Computed values

At the r²SCAN+D3(BJ) level, an In-on-Si substitution in orthorhombic ordered Ge0.5Si0.5O2 (No. 20) (1 out of 4) shows a net spin magnetic moment per cell of 1 Bohr magnetons and a maximum atom-resolved spin moment of 0.182 Bohr magnetons.
At the GFN1-xTB (tight binding) level, neutral S on the Se site (next to 3 W) in trigonal NbWS2Se2 (No. 156) (24 atoms/cell) shows a density of states within about 0.4 eV of the Fermi energy of 0.506 states/eV per atom.
According to PBEsol, a (100) slab of orthorhombic ordered Ge0.5SiSn0.5C (No. 44) (7.8 Å slab) has a WF of 4.6 eV.
According to revTPSS, CSi3 (R3m) (remark: doubtful) has a density of states within about 0.4 eV of the Fermi energy of 0.204 states/eV per atom.
At the HSE06@PBE level, a (110) slab of orthorhombic Li2SiO3 (No. 36) (4.6 Å slab) shows a theoretical energy gap of 5.8 eV.
Experimentally, SiO2 (C2/c) has a formation enthalpy of -906.31 kJ/mol (coesite, 298 K). According to MACE-MPA-0 (machine-learned potential), coesite (SiO2) has a formation energy per atom of -2.9 eV per atom.
According to PBE, rhombohedral Na2TaAsO6 (No. 148) has a cell volume per atom of 11 Å³ per atom.
Experimentally, undoped LaAlO3 (R-3c) has a band gap of 5.6 eV (single crystal, optical measurement). At the LDA level, a neutral La-on-Al antisite in rhombohedral LaAlO3 (R-3c) (40-atom cell) shows a theoretical width of the largest electronic gap close to EF of 4.428 eV and a theoretical HOMO-LUMO energy gap ΔEHL of 4.428 eV.
At the PBE+D3(BJ) level, S substituting for Se in 1T-PtSe2 (P-3m1) (1 in 18) shows an energy of substitution of -0.1 eV.
At the PBE level, Ru2GeSi (P21) shows a cell volume per atom of 14 Å³ per atom.
According to PBEsol, a (001) slab of Pt2Mo-type VNi2 (No. 71) (7.5 Å slab) has a mean nearest-neighbor separation of 2.464 Å, a vertical distance between the film's topmost and bottommost nuclei of 6.166 Å and a minimum atomic pair distance r_min of 2.454 Å.
At the PBEsol level, a N-on-O substitution (site 5 of 5) in monoclinic NaH3SO5 (No. 9) (5% N substitution) (remark: doubtful) shows a maximum atom-resolved spin moment of 0.263 Bohr magnetons.
According to PBE+D3(BJ), Al2GaSe2S (Cm) has a formation energy per atom of -0.7 eV per atom.
According to PBE, a two-dimensional structure of ordered Al0.625In0.125Ga0.25Se has a mean nearest-neighbor separation of 2.469 Å, a thickness d from the bottommost to the topmost atom of 5.023 Å, a unit cell dimension a of 7.642 Å, a unit-cell edge length b of 13.24 Å, an In–neighbour distance averaged over the 4 closest atoms of 2.675 Å and an Al–neighbour distance averaged over the 4 closest atoms of 2.493 Å.
At the AM05 level, trigonal TiMo3CN3 (No. 156) shows a net spin moment of 0.0 μB/atom.
According to PBE0, a Co-on-Cu substitution in rhombohedral CuHFCl (No. 160) (biaxially strained by -1% in the ordered crystal's own (0001) plane, 1 out of 8) has a theoretical HOMO-LUMO energy gap ΔEHL of 2.587 eV, a net spin magnetic moment per cell of 2 Bohr magnetons and a maximum atom-resolved spin moment of 1.874 Bohr magnetons.
At the LDA level, a (10-10) slab of hexagonal MnPdGe (No. 189) (16.0 Å slab) shows a density of states within about 0.2 eV of the Fermi energy of 0.437 states/eV per atom, a spin polarisation of the electronic states near the Fermi level of -30.72 % and a maximum atom-resolved spin moment of 3.239 Bohr magnetons.
In experiments on In0.5Al0.5N (alloy, wurtzite, P63mc), the optical gap is 2.56 eV (film, sputtered on sapphire, degenerate n-type 10^20-10^21 cm-3, Burstein-Moss shifted). According to HSE06@PBE, neutral Al on the In site in rhombohedral ordered In0.5Al0.5N (No. 160) (28 atoms/cell) has a theoretical width of the largest electronic gap close to EF of 2.033 eV and a theoretical HOMO-LUMO energy gap ΔEHL of 2.033 eV.
At the LDA level, tetragonal ordered Mg0.5Zn0.5F2 (No. 109) (remark: doubtful: it includes the strain energy of another functional's geometry) shows an enthalpy of mixing ΔH_mix from the P42/mnm end members MgF2 and ZnF2 of 1.697 meV per atom.
According to PBEsol, a (001) slab of OsSe2 (approx. thickness 9 Å, S instead of the outermost Se) has an ionization potential of 5.0 eV.
According to PBE, a (10-10) slab of breithauptite (NiSb) (6.9 Å slab) has a WF of 4.6 eV.
At the RPBE level, the (110) surface of Heusler FeCo2In (Fm-3m) (8.3 Å film) shows a net spin moment of 1.3 μB/atom.
At the PBEsol level, Sc2BiAlO6 (R3) shows a theoretical energy gap of 2.5 eV.
At the PBEsol level, cubic ordered Cs0.25Rb0.75Cl (No. 229) shows a cell volume per atom of 31 Å³ per atom.
At the PBEsol level, a (100) slab of tetragonal KCdSb (No. 129) (7.2 Å slab) shows a mean nearest-neighbor separation of 3.059 Å, a vertical distance between the film's topmost and bottommost nuclei of 5.202 Å and a minimum atomic pair distance r_min of 2.774 Å.
At the r²SCAN level, B2 TiRu shows a density of states within about 0.4 eV of the Fermi energy of 0.247 states/eV per atom.
As measured, PbTe (Fm-3m) has a formation enthalpy of -73.2 kJ/mol (B1, 298 K). At the PBE+SOC level, rock-salt PbTe (Fm-3m) (remark: doubtful: it includes the strain energy of another functional's geometry) shows a formation energy per atom of -0.4 eV per atom.
At the PBE level, a neutral Hf vacancy (site 1 of 2) in rhombohedral ordered Hf0.75Ti0.25C (No. 166) (32 atoms/cell) shows a density of states within about 0.4 eV of the Fermi energy of 0.282 states/eV per atom.
According to r²SCAN, a (010) slab of orthorhombic Ta2W2Mo (No. 42) (6.8 Å slab) (remark: doubtful) has a density of states within about 0.2 eV of the Fermi energy of 0.904 states/eV per atom.
In experiments on TiO2 (P21/c), the density is 4.72 g/cm³ (akaogiite). According to r²SCAN, baddeleyite TiO2 has a unit cell dimension a of 4.810 Å, a unit-cell edge length b of 4.876 Å, a c of 5.038 Å, a crystal density of 4.557 g/cm^3, a mean nearest-neighbor separation of 1.919 Å and a ∠(a, c) of the conventional cell of 99.84 deg.
According to SevenNet-0 (machine-learned potential), rhombohedral ordered InAl0.5Ga0.5O3 (No. 146) has a shear modulus (VRH average) of 67.84 GPa, a VRH-averaged elastic modulus E of 177.8 GPa, a maximum zone-centre phonon frequency ω_max of the modelled cell of 626.1 cm^-1, an enthalpy of mixing ΔH_mix from the R3c end members InAlO3 and InGaO3 of 1.544 meV per atom, a Poisson's ratio (Voigt–Reuss–Hill average) of 0.310 and a speed of sound (longitudinal, polycrystalline) of 6.237 km s⁻¹.
According to PBE, the (100) surface of SrNi2Ge2 (I4/mmm) (8.4 Å film) has a mean nearest-neighbor separation of 2.488 Å, a vertical distance between the film's topmost and bottommost nuclei of 6.653 Å and a minimum atomic pair distance r_min of 2.306 Å.